Calculated properties

| Crystal | Symmetry | System | Functional | Remark | Result | measured |
|---|---|---|---|---|---|---|
| Ge1 N6 Si2 Zn3 | P31m, trigonal | [11$\bar{2}$0] axis strained uniaxially by +0.8% | PET-OMat-S (machine-learned potential) | - | energy relative to the unstrained cell 0.501 meV/atom; uniaxial stress, positive in tension 1.847 GPa | - |
| silver rhenium sulfide AgReS$_{4}$ | Fd$\bar{3}$m, cubic | - | PBE | - | density 4.386 g/cm³; mean distance to the nearest neighbour 2.216 Å; lattice constant a 10.86 Å; mean distance from the Ag site to its 12 nearest neighbours 3.877 Å | - |
| ordered Mo$_{0.5}$W$_{0.5}$Ru$_{2}$Co | P$\bar{6}$m2, hexagonal | ε$_{biax}$ = +1% in the (0001) plane | revPBE | - | density of states within about 0.2 eV of the Fermi level 1.135 states/eV per atom; spin polarisation near the Fermi level -2.08 %; largest spin moment on one atom 1.428 μB | - |
| cubic rhenium trioxide | Pm$\bar{3}$m, cubic | starting from the Im-3 phase | LDA | - | volume 13.2 Å³/atom | volume 13.02 Å³/atom (diffraction) |
| silicon carbide (SiC) | P3m1, trigonal | ε$_{biax}$ = -0.75% in the (0001) plane | PBE+D3(BJ) | - | calculated smallest direct gap 2.915 eV | unstrained SiC (3C, F-43m): smallest direct gap 6.0 eV (298 K) |
| rutile germanium dioxide | - | [100] axis strained uniaxially by +0.8% | WC | - | hole mass (harmonic mean over directions) 1.499 m_e; energy relative to the unstrained cell 0.220 meV/atom; uniaxial stress, positive in tension 1.076 GPa | - |
| Ho3Cr6NiC2 | Ama2 | - | PBE | - | formation energy 0.06 eV/atom | - |
| arsenic triiodide (AsI$_{3}$) | R$\bar{3}$, rhombohedral | [1$\bar{1}$00] axis strained by +2%, remaining dimensions unchanged | r2SCAN+D3(BJ) | doubtful | hole mass (harmonic mean over directions) 1.521 m_e | - |
| Ta2S5 | Cmmm | - | PBE | - | volume 24.7 Å³/atom | - |
| intermetallic W$_{7}$Co | Cmmm, orthorhombic | - | MACE-MPA-0 (machine-learned potential) | - | lowest optical phonon at the zone centre (negative if imaginary) 98.10 cm⁻¹ | - |
| lanthanum manganese bromide La$_{3}$MnBr$_{3}$ | Pm$\bar{3}$m, cubic | - | PBE | not the ground state | volume 32.3 Å³/atom | - |
| cadmium magnesium sulfide Cd$_{2}$MgS$_{3}$ | P3m1, trigonal | - | r2SCAN | - | hole mass (harmonic mean over directions) 0.453 m_e | - |
| intermetallic MnRu$_{3}$ | P4/mmm, tetragonal | - | PBEsol | doubtful; without LO-TO splitting | highest zone-center phonon 261 cm-1 | - |
| S3 Se1 V1 Zr1 | P3m1, trigonal | - | PBE+D3(BJ) | - | largest spin moment on one atom 1.115 μB | - |
| trirutile-type magnesium tantalate | - | - | PBE | - | electron effective mass 1.71 m_e | - |
| KCs3BrICl2 | P4/mmm | - | PBEsol | - | lattice constant a 7.167 Å; lattice constant c 6.960 Å; density 3.324 g/cm³; mean distance to the nearest neighbour 3.480 Å; shortest distance from Cl to its first shell of neighbours 3.480 Å; longest distance from Cl to its first shell of neighbours 3.584 Å | - |
| Ga2AlPAs2 | I-4m2 | - | PBE+D4 | - | elastic constant C44 -7.22 GPa | - |
| intermetallic PdAg$_{2}$Cu$_{3}$Sn$_{2}$ | Pm, monoclinic | - | PBE | - | lattice constant a 4.994 Å; lattice constant b 4.555 Å; lattice constant c 5.826 Å; density 9.400 g/cm³; mean distance to the nearest neighbour 2.757 Å; β of the conventional cell 90.62 ° | - |
| ordered InP$_{0.5}$Sb$_{0.5}$ | Pmm2, orthorhombic | - | LDA | doubtful: it includes the strain energy of another functional's geometry | formation energy -0.08 eV/atom | - |
| B2 TiZn | Pm-3m | started as Pmma | MACE-MPA-0 (machine-learned potential) | - | volume 15.5 Å³/atom | - |
| B2 Cd1 Hf1 O6 | R$\bar{3}$, rhombohedral | ε$_{biax}$ = +1.6% in the (0001) plane | optB88-vdW | - | calculated smallest direct gap 4.394 eV | - |
| niobium silicide NbSi | Cmmm, orthorhombic | - | TPSS | - | density of states within about 0.2 eV of the Fermi level 0.514 states/eV per atom; mean Fermi velocity 7.253 10⁵ m/s | - |
| lithium tin tungsten sulfide Li$_{6}$SnWS$_{8}$ | P$\bar{4}$2m, tetragonal | - | r2SCAN | - | formation energy -1.01 eV/atom | - |
| nickel phosphorus triselenide (NiPSe$_{3}$) | R3, rhombohedral | (0001) plane strained biaxially by +1.5%, remaining dimensions unchanged | LDA | - | calculated smallest direct gap 0.413 eV | unstrained NiPSe3 (C2/m): optical gap 1.2 eV |